First-principles data

Within PET-OMat-S (machine-learned potential), ordered Ba0.5Sr0.5ZrO3 [P4/mmm] is found to have an incompressibility of 149 GPa. Co3IrSi8 [C2/m] was studied in PET-OMat-S (machine-learned potential), where its incompressibility equals 163 GPa. ZnGeAs2 [R3m] was studied in DFT (PBE), where its incompressibility equals 57 GPa. ordered Si0.5Sn0.5 [P-3m1] was studied in PET-MAD-S 1.6 (machine-learned potential), where its incompressibility equals 55 GPa. Pb2Ge [Fm-3m] was studied in DFT (LDA), where its incompressibility equals 49 GPa. Fe3Au [Pm-3m] was studied in DFT (PBE), where its incompressibility equals 139 GPa. Within DFT (PBE), zinc-blende GaP [F-43m] is found to have an incompressibility of 79 GPa. Experiment gives GaP (F-43m) a bulk modulus of 88.2 GPa (300 K, from measured elastic constants). Within DFT (PBE), La3InB [Pm-3m] is found to have an incompressibility of 45 GPa. ordered ZnSe0.5Te0.5 [R3m] was studied in WC, where its incompressibility equals 57 GPa. Within DFT (PBE), ordered Sn0.5Ge0.5 [F-43m] is found to have an incompressibility of 44 GPa. Within rigid-ion Morse (force field), Ca4ZnO5 [I4/m] is found to have an incompressibility of 125 GPa. PbCuO2 [P4/mmm] was studied in DFT (PBEsol), where its incompressibility equals 124 GPa. Within PET-OMat-S (machine-learned potential), Ni2PCl [P3m1] is found to have an incompressibility of 67 GPa. Within DFT (PBEsol), ordered Hf0.25Zr0.25Ti0.5Si2 [Amm2] is found to have an incompressibility of 139 GPa. Within EAM (force field), TaW [Cmmm] is found to have an incompressibility of 248 GPa. ScNiZn2 [Fm-3m] was studied in DFT (PBEsol), where its incompressibility equals 117 GPa.